Simulation summary

When Sn3As2Te2S4 in R-3m is calculated with r²SCAN+rVV10, the average volume per atom is 24.8 A^3/atom.
When AlHf2Ge3 in Amm2 is calculated with r2SCAN, the average volume per atom is 17.6 A^3/atom.
We ran r2SCAN on Ga3IrBa in Cmcm and found that its average volume per atom is 22.1 A^3/atom.
We ran HSE06 on pyrochlore scandium pyrogermanate and found that its average volume per atom is 10.0 A^3/atom.
When Zr4ZnC2 in Cmcm is calculated with r2SCAN, the average volume per atom is 16.4 A^3/atom.
We ran r²SCAN+rVV10 on CuInSnS4 in P4122 and found that its average volume per atom is 20.4 A^3/atom.
When wurtzite-stannite CdLi2GeS4 is calculated with HSE06+D3, the average volume per atom is 20.2 A^3/atom. Measurements on it find a volume of 21.10 Å³/atom (296 K, diffraction).
When AgAu5Ge in P4/mmm is calculated with r2SCAN, the average volume per atom is 18.2 A^3/atom.
We ran r2SCAN on double perovskite WCoBa2O6 and found that its average volume per atom is 13.3 A^3/atom. As measured, it has a volume of 13.30 Å³/atom (diffraction).
We ran r2SCAN on NbRhO4 in I41md and found that its average volume per atom is 11.2 A^3/atom.
When MoAlO3 in P21/m is calculated with r2SCAN, the average volume per atom is 11.0 A^3/atom.
When InNd2Te in Cmcm is calculated with r²SCAN+rVV10, the average volume per atom is 31.0 A^3/atom.
When Ru3Ta2Ce in P4/mmm is calculated with r2SCAN, the average volume per atom is 17.3 A^3/atom.
We ran r2SCAN on Au5Cu7 in C2/m and found that its average volume per atom is 14.1 A^3/atom.
We ran r²SCAN+rVV10 on CuPb15S48 in Cm and found that its average volume per atom is 25.7 A^3/atom.
When V4O5F7 in P1 is calculated with r²SCAN+rVV10, the average volume per atom is 11.8 A^3/atom.
When tetragonal iron selenide is calculated with r²SCAN+rVV10, the average volume per atom is 21.0 A^3/atom. Experimentally, FeSe (P4/nmm) has a volume of 19.65 Å³/atom (293 K, diffraction).
When PdHf4C3 in R-3m is calculated with r2SCAN, the average volume per atom is 14.1 A^3/atom.
When AlFe3Lu2 in R-3m is calculated with r2SCAN, the average volume per atom is 16.4 A^3/atom.
We ran r2SCAN on NiCoMg in Cmcm and found that its average volume per atom is 13.1 A^3/atom.
When AgFeMo2O8 in C2/m is calculated with r²SCAN+rVV10, the average volume per atom is 14.4 A^3/atom.
When W2BaO6 in C2/m is calculated with HSEsol, the average volume per atom is 14.7 A^3/atom.
When Au2PtLa in C2/c is calculated with r²SCAN+rVV10, the average volume per atom is 21.3 A^3/atom.
When Nb8Ti7YC16 in P-1 is calculated with PBEsol, the average volume per atom is 10.8 A^3/atom.